First-principles data

calcium carbonate in Pnma, orthorhombic (+1% isotropic strain within the (010) plane) was studied in DFT-PBE, where its a-axis lattice constant equals 6.735 angstrom, its unit-cell parameter b equals 8.461 angstrom, its c lattice constant equals 4.588 angstrom, its mass density equals 2.543 g/cc, its avg. NN distance rNN equals 1.515 angstrom and its shortest C–neighbor distance in the first coordination shell equals 1.294 angstrom. In the lab, CaCO3 (Pnma) shows a = 5.742, b = 4.961, c = 7.97 Å (diffraction, on the paper's own axes). In the lab, unstrained CaCO3 (aragonite, Pnma) shows a density of 2.93 g/cm³ (mineral specific gravity).

Within DFT (r2SCAN), AlIn3As4 in Cc, monoclinic is found to have an energy measured from that of the Cm ordering with an unlike-pair fraction of 42% of 0.004 meV atom⁻¹.